Within DFT-PBEsol, a Li substitutional on Fe (LiFe) in Co2FeSi (No. 225) (1 out of 8) is found to have a N(E) within ~0.4 eV of EF of 0.855 states/eV per atom, a total spin magnetic moment of the cell of 38.76 Bohr magnetons and a highest spin moment of any atom of 2.755 Bohr magnetons. Within PET-OMat-S+D3(BJ) (machine-learned potential), MgWO4 (C2/c) is found to have a B0 of 56 GPa. In the lab, MgWO4 (P2/c) shows a bulk modulus of 144 GPa (single crystal, high-pressure single-crystal diffraction of Macavei and Schulz). The (100) surface of Rh2Pt (Pnma) (10.8 Å film) was studied in HSE12s (remark: doubtful: it includes the strain energy of another functional's geometry), where its surface energy γ equals 2.27 J m-2. Within DFT-HSE06, the perovskite YbCoO3(100) surface (10.8 Å slab) (remark: 4f levels left out) is found to have a computed minimum direct band gap of 2.827 eV. LaScGa6 (P4/mmm) was studied in WC, where its N(E) within ~0.4 eV of EF equals 0.454 states/eV per atom. A Pb substitutional on Al (PbAl) in AgAlSiS4 (No. 82) (1 out of 5) was studied in DFT-r2SCAN, where its total spin magnetic moment of the cell equals 0.999 Bohr magnetons and its highest spin moment of any atom equals 0.128 Bohr magnetons. Within HSEsol, the nickel(II) metavanadate(010) surface (No. 38) (5.3 Å slab) is found to have an E_vac − E_VBM of 8.90 eV. Within DFT-r2SCAN, a (110) film of RuPtP (about 8 Å thick, with Ir for the outermost Pt) is found to have a N(E) within ~0.2 eV of EF of 0.701 states/eV per atom. Within AM05, a Rh substitutional (RhGe) in germanium (No. 164) (1 out of 36) (remark: doubtful) is found to have a total spin magnetic moment of the cell of 0.228 Bohr magnetons and a highest spin moment of any atom of 0.054 Bohr magnetons. Sc4Co6InGa (No. 164) was studied in PET-OMat-S (machine-learned potential), where its aggregate shear-wave velocity VS equals 2.207 km/s and its θD from the mean sound velocity equals 300.9 K. Within DFT-r2SCAN, the Sc2SbS(100) surface (No. 62) (9.9 Å slab) is found to have a WF of 4.17 eV. Within DFT-PBEsol, SrCuAs (No. 187) (remark: without LO-TO splitting) is found to have a maximum zone-center phonon frequency (no LO-TO splitting) of 214 1/cm.